Simulation summary

Crystal & Symmetry & Case & Theory & Remark & Result & observed \\
\hline
HgPb₂I₃Cl & No. 8 & - & r²SCAN & - & mean clamped-ion dielectric constant 4.151; directionally averaged long-wavelength refractive index 2.038 & - \\
lutetium disilicate & No. 12 & at 16 gigapascals & PET-OMat-S (machine-learned potential) & - & volume 11.5 A^3/atom & Lu2Si2O7 (C2/m) at ambient pressure: volume 12.51 Å³/atom (293 K, diffraction) \\
IrPdSi2 & Pmc21 & - & HSE06 & - & average DOS within approximately ±0.2 eV of the Fermi level 0.140 states/eV per atom & - \\
CoGaGe & No. 216 & - & PBEsol & - & lowest zone-centre optic mode frequency (negative when imaginary) 184.8 cm-1 & - \\
CuHg₂GaS₄ & No. 82 & - & HSE06 & - & theoretical minimum vertical band gap 1.020 eV; mh* (harmonic average over directions) 0.295 mₑ & - \\
zinc silicon nitride & No. 166 & - & r²SCAN & - & volume 8.6 A^3/atom & - \\
MnAl₅ & No. 189 & - & r²SCAN & - & a-axis length 4.658 Å; c-axis length 4.486 Å; density 3.741 g/cm^3; average nearest-neighbor distance 2.619 Å; shortest Mn–neighbor distance in the first coordination shell 2.683 Å; distance from Mn to its farthest first-shell neighbor 2.689 Å & - \\
Y4SeS5 & Cm & - & r²SCAN & - & density 3.740 g/cm^3; average nearest-neighbor distance 2.730 Å; a-axis length 6.932 Å; lattice parameter b 11.90 Å; c-axis length 6.842 Å; lattice angle β of the conventional cell 110.6 deg & - \\
calcium magnesium silicide & No. 216 & - & PBEsol on HSE06 bands + SOC & - & one-third of the trace of the electron mobility tensor at 300 K 208.9 cm2/V·s; μh (300 K, directional average) 12.43 cm2/V·s & - \\
Cs2Au2Te5Se & C2 & - & HSE06 & doubtful: it includes the strain energy of another functional's geometry & energy of mixing ΔE_mix (reference states: CsAuSe₃ and CsAuTe₃, both in space group C2/c) 6.825 meV per atom & - \\
K2CaSn2S4 & C2/m & +3.6% biaxial strain in the (100) plane & PBEsol & - & strain energy per atom 6.802 meV per atom; avg. in-plane stress (+ = tension) 0.950 GPa & - \\
Sr₂Zn₃Ge & No. 166 & - & PBEsol & - & ΔHf -0.27 eV/atom & - \\
Sc₂HfInC & No. 123 & ε_[110] = +1.5%, uniaxial & HISS+SOC & - & average DOS within approximately ±0.2 eV of the Fermi level 0.321 states/eV per atom; strain energy per atom 2.938 meV per atom; uniaxial tensile stress (negative in compression) 3.378 GPa & - \\
KLa₂NbO₆ & No. 12 & - & rev-vdW-DF2 & - & theoretical band gap Eg 3.77 eV & - \\
Sn₃Ge₂S₁₀ & No. 164 & (0001) biaxial strain, ε = -2.4% & DSH & - & theoretical minimum vertical band gap 2.152 eV & - \\
Cd2HgZnTe4 & P-4m2 & - & LDA & without LO-TO splitting & top zone-centre optical mode 181 cm-1 & - \\
Lu₂S₂Se & No. 71 & - & r²SCAN & doubtful & mh* (harmonic average over directions) 0.390 mₑ & - \\
K₂Ag₂SeTe & No. 187 & - & PBEsol & - & lowest zone-centre optic mode frequency (negative when imaginary) 39.86 cm-1 & - \\
vacancy-ordered double perovskite rubidium hexachlorostannate(IV) & No. 225 & - & HSE06+BSE & - & lowest direct exciton binding energy 1.362 eV & - \\
arsenopyrite-type iridium dinitride & - & ε_[010] = -1.2%, uniaxial & r²SCAN & - & volume 9.1 A^3/atom & - \\
CsMgAgSe₂ & No. 67 & same cell size and shape as CsMgAgS₂ & r²SCAN & - & average nearest-neighbor distance 2.709 Å; ⟨dNN⟩ (Se site, 3-fold coordination) 2.533 Å & - \\
TaNb₃AsBi₃ & No. 25 & ε_[010] = +2.4%, uniaxial & PBEsol & - & theoretical band gap Eg 0.00 eV & - \\
Ir₂SbAsSe₂ & No. 4 & - & WC & - & electron band mass 0.39 mₑ & - \\
pyrophyllite dehydroxylate (Al₂Si₄O₁₁) & - & +1.5% axial strain along [010] at fixed cross-section & HSE06+D3(BJ) & without LO-TO splitting & top zone-centre optical mode 1141 cm-1 & - \\